Calculated properties

IrRu6 (P-3m1), P = 1.5 GPa by DFT (PBEsol) → DOS within ~0.4 eV of E_F 0.816 states/eV per atom
half-Heusler yttrium palladium bismuthide (F-43m), +1% axial strain in the [110] direction by PET-MAD-S 1.6 (machine-learned potential) → frequency of the lowest Γ-point optical mode (negative values denote imaginary frequencies) 123.5 cm-1
In2AlP3 (I-4m2) by GFN1-xTB (tight binding) → frequency of the lowest Γ-point optical mode (negative values denote imaginary frequencies) 56.04 cm-1
anti-NiAs-type niobium mononitride by DFT (LDA) → enthalpy of formation -1.4 eV atom⁻¹; vs measured: NbN (phase not stated): formation enthalpy = -246.7 kJ/mol (298 K)
Ge3Pd4Si (I4mm) by DFT (PBE) → crystallographic density D_x 8.862 g cm⁻³, average nearest-neighbor distance 2.559 Å, a 4.932 Å, c 10.35 Å, first-shell ⟨d⟩ at the Pd site 2.732 Å
CdO2Zn (R3m), uniaxial [0001] strain of +3%, laterally clamped by DFT (PBE) → energy relative to the unstrained structure 7.406 meV/atom, σ_uniaxial (tensile > 0) 5.625 GPa
SrYNi2O5 (P4/mmm) by PBE+U → a 3.844 Å, c 7.550 Å
AlInO3 (Pm-3m), P = 2 GPa by DFT (PBEsol) → mean atomic volume 10 A^3/atom
In2GeSiO7 (Cm), -3% biaxial strain in the (001) plane, other dimensions held by PBE+D3 → harmonic average of the effective mass of holes over crystal directions 1.964 m_e
TiAl (P-6m2), -2% biaxial strain in the (0001) plane by DFT (LDA) → frequency of the lowest Γ-point optical mode (negative values denote imaginary frequencies) 186.1 cm-1
BaHfS3 (P4mm) by DFT (PBEsol) → mean atomic volume 24 A^3/atom
Sc4AlN5 (R-3m), +2.4% uniaxial strain along [0001], other dimensions held by DFT (PBEsol) → energy relative to the unstrained structure 8.446 meV/atom, σ_uniaxial (tensile > 0) 10.83 GPa
C4GeSi3 (Pmm2), -2% isotropic strain within the (001) plane by r²SCAN+rVV10 → maximum distance from C to its first-shell neighbors 1.672 Å, strain perpendicular to the (001) plane -0.038 %
NaCl-type cesium iodide, +3% isotropic strain within the (001) plane by DFT (PBEsol) (remark: without LO-TO splitting) → ω_max(Γ) 67 cm-1; vs measured: unstrained CsI (Pm-3m): highest zone-centre phonon = 63.7 cm⁻¹ (give or take 1.7)
double perovskite Cs2AgAsCl6 (Fm-3m) by DFT (PBE) → electron effective mass m* 0.34 m_e
nickel(II) sulfate (NiSO4) (Cmcm) by DFT (PBE) → total magnetic moment per atom 0.3 μB/atom
In3GaSe4 (P3m1) by GW (G0W0@PBEsol) → theoretical band gap 0.9 eV
Hf2Li6Se7 (C2/c) by DFT (PBE) → mean atomic volume 22 A^3/atom
manganese(II) selenide (MnSe) (Cmc21), -1% axial strain in the [010] direction by DFT (PBEsol) → maximum distance from Se to its first-shell neighbors 2.470 Å, mean ε_trans 0.337 %
InO7ScSi2 (C2), +1% axial strain in the [010] direction by DFT (PBE) → mean atomic volume 12 A^3/atom
molybdenum (Mo) by DFT (PBE) → bulk modulus B_0 260 GPa; vs measured: bulk modulus = 261.2 GPa (bcc, polycrystal, 293 K)
CrS4Ta (P-6m2), ε_biax = +4.5% in the (0001) plane, all other strains zero by rev-vdW-DF2 → DOS within ~0.2 eV of E_F 0.623 states/eV per atom, energy relative to the unstrained structure 50.94 meV/atom, direction-averaged in-plane stress σ_ip (positive for tension) 9.393 GPa
NbTaTe4 (P-6m2) by optB88-vdW → theoretical band gap 0.0 eV
silver cobalt oxide (AgCoO2) (P4/mmm) by BLYP (remark: not the ground state) → mean atomic volume 12 A^3/atom
Br6K2PbSn (P4/m), P = 4 GPa by DFT (LDA) → mean atomic volume 31 A^3/atom
Cu2MnPbS4 (I-42m) by DFT (PBEsol) → theoretical band gap 0.0 eV
Y2TlGaO6 (R3) by DFT (r2SCAN) → mean atomic volume 13 A^3/atom
CoNiIn2 (P4/mmm), +2% biaxial strain in the (100) plane, other dimensions held by PET-OMat-S (machine-learned potential) → energy relative to the unstrained structure 8.763 meV/atom, direction-averaged in-plane stress σ_ip (positive for tension) 4.304 GPa
GeO8PbSiSn (Imm2) by RPBE → theoretical band gap 0.6 eV
MnVNP (Cc), +0.8% biaxial strain in the (001) plane by rev-vdW-DF2 (remark: doubtful: the average over energy may be far from the value at the Fermi level itself, and can even change the other way) → DOS within ~0.4 eV of E_F 0.798 states/eV per atom
KLaNb2O6 (P4/mmm) by DFT (r2SCAN) → theoretical band gap 0.0 eV
Al2Cu7Ga2 (P-6m2), +3% axial strain in the [1-100] direction by PET-MAD-S 1.6 (machine-learned potential) → energy relative to the unstrained structure 5.763 meV/atom, σ_uniaxial (tensile > 0) 4.559 GPa